With MACE-MPA-0+D3(BJ) (machine-learned potential), we obtain for cubic LiAlSi (space group F4̄3m, No. 216) a cell volume per atom of 16.5 Å³ per atom. Experiment gives LiAlSi (F-43m) a volume of 17.38 Å³/atom (diffraction).
Calculations on GeSi3 (space group Fmm2) (-1% uniaxial strain along [100]) with RPBE yield a cell volume per atom of 22.8 Å³ per atom.
Calculations on zinc-blende ZnS (space group F4̄3m, No. 216) (+1.5% isotropic strain within the (001) plane) with GGA-PBEsol yield a cell volume per atom of 19.4 Å³ per atom. Experiment gives unstrained ZnS (F-43m) a volume of 19.09 Å³/atom (diffraction).
Calculations on tetragonal V₃HfCN₃ (space group P4mm, No. 99) with GGA-PBEsol yield a cell volume per atom of 9.5 Å³ per atom.
Calculations on tetragonal CsNaS (space group P4/nmm, No. 129) (at p = 1.5 GPa) with GGA-PBEsol yield a cell volume per atom of 27.7 Å³ per atom. In the lab, CsNaS (P4/nmm) at ambient pressure shows a volume of 30.43 Å³/atom (diffraction).
With WC, we obtain for rock-salt magnesium oxide (-3.6% isotropic strain within the (111) plane) a cell volume per atom of 8.8 Å³ per atom. In experiments on unstrained MgO (Fm-3m), the volume is 9.33 Å³/atom (diffraction).
Calculations on antiperovskite Sr₃NBi with DFT-LDA yield a cell volume per atom of 26.8 Å³ per atom.
With vdW-DF2, we obtain for cesium silver bismuth bromide double perovskite (at p = 1.5 GPa) a cell volume per atom of 37.0 Å³ per atom.
With GGA-PBEsol, we obtain for wurtzite zinc telluride (space group P6₃mc, No. 186) a cell volume per atom of 28.0 Å³ per atom. Experimentally, it has a volume of 27.59 Å³/atom (diffraction).
Calculations on tetragonal WCu₂Pt (space group P4/mmm, No. 123) with PW91 yield a cell volume per atom of 14.2 Å³ per atom.
Calculations on AgCuSb2 (space group P-3m1) with PET-OMat-S (machine-learned potential) yield a cell volume per atom of 22.2 Å³ per atom.
Calculations on zinc-blende BP (space group F-43m) (-2% uniaxial strain along [111]) with GGA-PBEsol yield a cell volume per atom of 11.3 Å³ per atom. When unstrained BP (F-43m) is measured, the volume is 11.68 Å³/atom (diffraction).
With r2SCAN meta-GGA, we obtain for trigonal ZrNbC₂ (space group P3̄m1, No. 164) a cell volume per atom of 12.8 Å³ per atom.
Calculations on hexagonal PdSe (palladium(II) selenide) (space group P6₃/mmc, No. 194) with GGA-PBEsol yield a cell volume per atom of 17.8 Å³ per atom. When PdSe (P42/mbc) is measured, the volume is 19.50 Å³/atom (153 K, diffraction).
Calculations on tetragonal Ga₃P₂N (space group I4̄m2, No. 119) with WC yield a cell volume per atom of 16.9 Å³ per atom.
With GGA-PBEsol, we obtain for cubic Sr₃Ag (space group Pm3̄m, No. 221) a cell volume per atom of 38.1 Å³ per atom.
With GGA-PBEsol, we obtain for normal spinel magnesium orthotitanate a cell volume per atom of 10.5 Å³ per atom.
With GGA-PBEsol, we obtain for GaInP2 (space group P-4m2) a cell volume per atom of 22.7 Å³ per atom.
With GGA-PBE, we obtain for hcp cadmium (space group P6₃/mmc, No. 194) a cell volume per atom of 22.7 Å³ per atom. In the lab, it shows a volume of 21.59 Å³/atom (diffraction).
With r2SCAN meta-GGA, we obtain for orthorhombic HfTaSi (space group Ima2, No. 46) a cell volume per atom of 17.1 Å³ per atom.
With r2SCAN meta-GGA, we obtain for cubic LaIn₃ (space group Pm3̄m, No. 221) a cell volume per atom of 27.1 Å³ per atom.
Calculations on trigonal SrGaSnH (space group P3m1, No. 156) (-0.8% isotropic strain within the (0001) plane) with GGA-PBE yield a cell volume per atom of 22.4 Å³ per atom. In experiments on unstrained SrGaSnH (P3m1), the volume is 22.59 Å³/atom (diffraction).
With PET-MAD-S 1.6 (machine-learned potential), we obtain for tetragonal TiNb₃ (space group P4/mmm, No. 123) a cell volume per atom of 17.9 Å³ per atom.
Calculations on B4 zinc oxide (at p = 2.5 GPa) with Tersoff (force field) yield a cell volume per atom of 11.6 Å³ per atom. Experimentally, ZnO (P63mc) at ambient pressure has a volume of 11.90 Å³/atom (293 K, diffraction).
Calculations on tetragonal K₂IF (space group P4/mmm, No. 123) with GGA-PBEsol yield a cell volume per atom of 34.5 Å³ per atom.
Calculations on tetragonal Ti₂Ag (space group I4/mmm, No. 139) with PET-OMat-S (machine-learned potential) yield a cell volume per atom of 17.3 Å³ per atom.
With revPBE+D3(BJ), we obtain for rutile tin dioxide (space group P4₂/mnm, No. 136) a cell volume per atom of 12.8 Å³ per atom. In experiments on it, the volume is 11.91 Å³/atom (diffraction).
Calculations on MoP (space group P-6m2) with GGA-PBE yield a cell volume per atom of 14.6 Å³ per atom. As measured, MoP (P-6m2) has a volume of 14.35 Å³/atom (diffraction).
Calculations on hexagonal LaIn₂ (space group P6₃/mmc, No. 194) with r2SCAN meta-GGA (remark: doubtful) yield a cell volume per atom of 28.3 Å³ per atom.
With DFT-LDA, we obtain for cubic cadmium fluoride a cell volume per atom of 12.3 Å³ per atom. As measured, it has a volume of 13.03 Å³/atom (diffraction).
With MACE-MPA-0 (machine-learned potential), we obtain for orthorhombic BaSi (barium monosilicide) (space group Cmcm, No. 63) a cell volume per atom of 31.6 Å³ per atom. Experiment gives BaSi (Cmcm) a volume of 30.97 Å³/atom (diffraction).
With PET-OMAD-S (machine-learned potential), we obtain for tetragonal Sc₂BSi₂ (space group I4/mmm, No. 139) a cell volume per atom of 17.0 Å³ per atom.